* BiCs2F6In (Fm-3m): LDA calculated band gap 1.42 eV
* Hf3O8Sn (P-43m): r²SCAN (remark: without LO-TO splitting) highest zone-center phonon frequency 735 cm-1
* CoNiPt (Imm2), +2% biaxial strain in the (001) plane: PBE density of states within about 0.2 eV of the Fermi level 1.011 states/eV per atom, mean Fermi velocity 3.094 10⁵ m/s, spin polarisation near the Fermi level -66.27 %, largest spin moment on one atom 1.998 μB, energy relative to the unstrained cell 10.08 meV/atom, mean in-plane stress, positive in tension 6.897 GPa
* Mn2SnS4 (Cmmm), +2.4% biaxial strain in the (001) plane: WC largest spin moment on one atom 4.309 μB
* Na2O3Te (Pma2), +1.5% uniaxial strain along [100], other dimensions held: HSE06@PBE calculated band gap 3.67 eV
* PtCu3 (C2/m), -0.75% biaxial strain in the (100) plane: r²SCAN volume 12.5 Å³/atom
* CuNi3 (Pm-3m), at 6 GPa: EAM (force field) volume 10.8 Å³/atom
* MoNbSi2 (R-3m): PET-OMat-S (machine-learned potential) shear modulus (Hill average) 39.66 GPa, Young's modulus (Hill average) 108.8 GPa, elastic constant C11 202.0 GPa, elastic constant C12 102.9 GPa, elastic constant C13 132.4 GPa, elastic constant C33 143.2 GPa
* Br2ClIn3 (P-6m2): HSE06@PBE calculated band gap 1.45 eV
* CdSnO3 (R32), +3% biaxial strain in the (11-20) plane: PBE calculated band gap 0.23 eV; vs experiment: unstrained CdSnO3 (perovskite): band gap = 3.0 eV
* Ni3PtSi4 (Pm), +2.4% biaxial strain in the (010) plane: MACE-MPA-0 (machine-learned potential) volume 13.1 Å³/atom
* Sn2ScTaO6 (Fm-3m), at 5 GPa: PBEsol mean electron effective mass 0.24 m_e
* anti-CdCl2-type Cs2O, at 0.5 GPa: r²SCAN volume 32.7 Å³/atom; vs experiment: Cs2O (R-3m) at ambient pressure: volume = 33.10 Å³/atom (diffraction)
* In2Ni3Sn2 (C2/m): PET-OMat-S (machine-learned potential) (remark: doubtful: it relaxed to a cell whose proportions differ from the given one's by over 8%) volume 18.5 Å³/atom
* cubic perovskite HfO3Pb: r²SCAN (remark: doubtful: it includes the strain energy of another functional's geometry) formation energy -2.71 eV/atom
* AgCs2I6Y (Fm-3m): PBEsol calculated band gap 2.44 eV
* CaMoO6Sr2 (Fm-3m), at 4.5 GPa: PBE calculated band gap 2.10 eV; vs experiment: CaMoO6Sr2 (P21/c) at ambient pressure: band gap = 2.7 eV (powder, diffuse reflectance)
* AuNi7 (Fm-3m): MACE-MPA-0 (machine-learned potential) (remark: without LO-TO splitting) highest zone-center phonon frequency 278 cm-1
* ZrTiNb4N6 (C2), +0.8% biaxial strain in the (001) plane: PET-OMAD-S (machine-learned potential) volume 10.6 Å³/atom
* LaO4Ta (P2/c), -1% uniaxial strain along [001]: r²SCAN lattice constant a 5.335 Å, lattice constant b 5.745 Å, lattice constant c 5.425 Å, density 7.716 g/cm³, mean distance to the nearest neighbour 2.001 Å, shortest distance from Ta to its first shell of neighbours 1.869 Å
* GeO3Zr (I4/m), at 1.5 GPa: rev-vdW-DF2 volume 15.0 Å³/atom
* AlSb (Pmmn), +1.6% biaxial strain in the (100) plane, other dimensions held: PBE (remark: without LO-TO splitting) highest zone-center phonon frequency 187 cm-1; vs experiment: unstrained AlSb (F-43m): highest zone-centre phonon = 319 cm⁻¹ (infrared reststrahlen reflectivity)
* Ba2OTe (R-3m): PBEsol (remark: doubtful: it includes the strain energy of another functional's geometry) formation energy -1.95 eV/atom
* ordered Sn0.625Si0.375 (P3m1): MACE-MPA-0 (machine-learned potential) shear modulus (Hill average) 16.56 GPa, Young's modulus (Hill average) 45.03 GPa, elastic constant C11 73.50 GPa, elastic constant C12 42.70 GPa, elastic constant C13 39.34 GPa, elastic constant C33 91.56 GPa
* hcp Mg (P63/mmc): CHGNet 0.3.0 (machine-learned potential) lowest optical phonon at the zone centre (negative if imaginary) 85.71 cm⁻¹
* CNTaW (P3m1): PET-OMAD-S (machine-learned potential) shear modulus (Hill average) 23.72 GPa, Young's modulus (Hill average) 69.05 GPa, elastic constant C11 283.3 GPa, elastic constant C12 209.6 GPa, elastic constant C13 261.4 GPa, elastic constant C33 418.9 GPa
* CdSbSe3 (C2/m): optB88-vdW formation energy -0.21 eV/atom
* CdSb (Pbca): LDA calculated band gap 0.00 eV; vs experiment: band gap = 0.5 eV
* Sr2IrO4 (I4/mmm), at 4.5 GPa: PBE change in volume -3.046 %
* CN2Ta3 (Imm2), +1% biaxial strain in the (001) plane: PBEsol lattice constant a 5.878 Å, lattice constant b 9.098 Å, lattice constant c 5.221 Å, density 13.87 g/cm³, mean distance to the nearest neighbour 2.090 Å, shortest distance from C to its first shell of neighbours 2.075 Å
* LiNbO3 (Pna2_1), +2.4% biaxial strain in the (001) plane: PBEsol (remark: doubtful) mean electron effective mass 0.64 m_e
* NiRh2 (Immm): MACE-MPA-0 (machine-learned potential) bulk modulus 245 GPa